First-principles data

r2SCAN+rVV10 gives tetragonal ZnAgTlSiS4 (space group I-4) a formation energy of -0.6 eV/atom.

r2SCAN gives trigonal Nb14InLi13O28 (01-11) (space group P3) (remark: may be polar) a surface energy of 1.4 J/m2.

r2SCAN predicts that marcasite-type ruthenium diantimonide (101) has an adsorption energy of whole H2 in r2SCAN of -0.73 eV.

HSE06 gives V4O5 (space group I4/m) a calculated band gap of 1.7 eV.

HSE06 with spin-orbit coupling predicts that orthorhombic Cd3TeSe2 (space group Fdd2) has a calculated band gap of 1.2 eV.

r2SCAN+D4 gives Bi2CdO4 (space group C2/m) a volume of 16 Å³/atom. As measured, Bi2CdO4 (I41/amd) has a volume of 17.49 Å³/atom (293 K, diffraction).

r2SCAN+rVV10 predicts that orthorhombic SnGeTeSe (001) (space group Pmc21) has a surface energy of 0.3 J/m2.

r2SCAN predicts that trigonal Hf2Mg2C (space group P-3m1) has a formation energy of -0.5 eV/atom.